Computed values

formula; space group; experiment; method; result
C8H12O4; P-1; -; r2SCAN+rVV10; "electron density of states mass 7.5 m_e; effective density of conduction states at 300 K 5.2e+20 per cm³; distance to the next conduction band 0.01 eV; hole mass 13 m_e; hole density of states mass 13 m_e; effective density of valence states at 300 K 1.1e+21 per cm³"
CsAlTiO4; Imm2; CsAlTiO4 (alloy, Imma): refractive index = 1.727 (at 589 nm, greatest principal value, immersion), refractive index = 1.716 (at 589 nm, least principal value, immersion); r2SCAN shifted to the HSE06 gap; "refractive index at 589 nm (along a) 1.71; refractive index at 589 nm (along b) 1.70; refractive index at 589 nm (along c) 1.73"
CdC2H3PO3·H2O; Pmn21, #31; -; r2SCAN+rVV10; "elastic constant (C44) 10.6 GPa; elastic constant (C55) 6.7 GPa; elastic constant (C66) 8.0 GPa"
CsGaHP3O10; Pca21, #29; -; DFT (r2SCAN); "mean Bader basin volume (Cs) 38.4 Å³; mean Bader basin volume (Ga) 6.6 Å³; mean Bader basin volume (H) 1.2 Å³; mean Bader basin volume (P) 2.8 Å³; mean Bader basin volume (O) 16.5 Å³"